PBEsol predicts that Lu$_5$FeAg$_4$ (No. 123) has a ρ of 11.02 g/cm3, a mean NN distance of 2.968 angstrom, an a-axis lattice constant of 3.395 angstrom, a lattice parameter c of 17.81 angstrom and an average distance from the Lu site to its first coordination shell of 3.173 angstrom.

HSE06 predicts that ReWCr$_{10}$ (No. 2) has a volume of 11.9 Å3/atom.

r2SCAN predicts that V$_2$ZrTaW$_4$Si$_4$ (No. 38) has a ρ of 11.40 g/cm3, a mean NN distance of 2.536 angstrom, an a-axis lattice constant of 8.544 angstrom, a unit-cell edge length b of 4.980 angstrom, a lattice parameter c of 8.368 angstrom and a ⟨d$_{NN}$⟩ (V site, 15-fold coordination) of 2.938 angstrom.

PBEsol+SOC gives a two-dimensional crystal of Cd$_4$Se$_3$Te (remark: doubtful: it includes the strain energy of another functional's geometry) a heat of formation of -0.30 eV/atom.

r2SCAN gives 2H-LiTaS$_2$ (No. 194) ([1$\bar{1}$00] axis strained uniaxially by -1%) an a-axis lattice constant of 3.324 angstrom, a lattice parameter c of 12.92 angstrom, a ρ of 6.725 g/cm3, a mean NN distance of 2.495 angstrom, a d$_{min}$(S–first shell) of 2.484 angstrom and a longest S bond length in the first coordination shell of 2.541 angstrom.

r2SCAN+rVV10 predicts that V$_3$Re$_4$Si (No. 47) has a density of electronic states g(E) within roughly 0.2 eV on either side of the Fermi level of 0.488 states/eV per atom.

PET-OMat-S (machine-learned potential) predicts that PrPtPdAl (No. 186) has a G$_{VRH}$ of 35.32 GPa, a Hill Young's modulus E$_H$ of 94.55 GPa, a single-crystal elastic constant C11 of 165.8 GPa, a single-crystal elastic constant C12 of 92.33 GPa, a single-crystal elastic constant C13 of 64.52 GPa and a single-crystal elastic constant C33 of 123.7 GPa.

r2SCAN predicts that alpha-Bi2O3 (P21/c) (-1% uniaxial strain along [100]) has a longest Bi bond length in the first coordination shell of 2.782 angstrom and a mean ε$_{trans}$ of 0.439 %.

GFN1-xTB (tight binding) gives Cu ([001] axis strained uniaxially by +3%) a volume of 14.1 Å3/atom. In the lab, unstrained Cu (Fm-3m) shows a volume of 11.79 Å³/atom (293 K, diffraction).

r2SCAN gives PbTi$_3$O$_7$ (No. 11) (-3% strain along [100], no Poisson relaxation) an elastic strain energy of 9.222 meV atom⁻¹ and a tension-positive uniaxial stress of -7.807 GPa.

r2SCAN+rVV10 predicts that B$_2$S$_2$O$_9$ (No. 5) (biaxially strained by +1% in the (001) plane) has an electron effective mass m* of 0.61 m_e.

BEEF-vdW gives RhCuIn3 (I4mm) a heat of formation of -0.06 eV/atom.

PET-MAD-S 1.6 (machine-learned potential) gives Sr$_3$Li$_4$Si$_2$ (No. 12) (remark: doubtful: it relaxed to a cell whose proportions differ from the given one's by over 8%) a bulk modulus K of 27 GPa.

r2SCAN+rVV10 gives GePbC$_2$ (No. 156) a density of electronic states g(E) within roughly 0.4 eV on either side of the Fermi level of 0.113 states/eV per atom.

PET-OMat-S (machine-learned potential) predicts that Hf$_4$FeCuP$_2$ (No. 6) has a volume of 16.5 Å3/atom.

r2SCAN predicts that NbNiSi (No. 74) has an a-axis lattice constant of 4.773 angstrom, a unit-cell edge length b of 4.890 angstrom, a lattice parameter c of 6.672 angstrom, a ρ of 7.663 g/cm3 and a mean NN distance of 2.512 angstrom.

HSE06 gives Ba$_2$SiS$_4$ (No. 40) (at the lattice parameters of Sr$_2$SiS$_4$) a calculated E$_g$ (direct) of 4.155 eV.

PBEsol gives Li$_2$PbF$_6$ (No. 162) a lowest q = 0 optical phonon frequency ν$_{opt}$ (minus sign if imaginary) of 127.4 cm-1.

r2SCAN gives ZnMn2SnO6 (R3) (spins alternating (0001) planes) a ρ of 6.030 g/cm3 and a mean NN distance of 1.952 angstrom.

PET-OMAD-S (machine-learned potential) predicts that AuSn$_4$InSb$_4$ (No. 3) (under an applied pressure of 4.5 GPa) has a volume of 24.7 Å3/atom.

LAK gives MgGa$_2$HfN$_4$ (No. 10) (at the lattice parameters of MgSc$_2$HfN$_4$) a calculated E$_g$ (direct) of 2.247 eV.

PET-OMat-S (machine-learned potential) gives Sc$_4$TiMnCu$_6$ (No. 164) a single-crystal elastic constant C44 of 30.80 GPa, an isotropic Poisson ratio (VRH) of 0.316, a longitudinal sound speed in the polycrystalline material of 4.984 km/s, a polycrystalline transverse sound velocity of 2.584 km/s and an elastic-constant Debye temperature T$_D$ of 343.4 K.

r2SCAN+D3(BJ)-ATM gives Ca$_2$Ti$_2$SnO$_8$ (No. 12) a hole effective mass (harmonic mean over directions) of 2.494 m_e.

PET-OMat-S (machine-learned potential) gives Zn$_2$Gd (No. 227) ([110] axis strained uniaxially by -1%) a volume of 19.5 Å3/atom.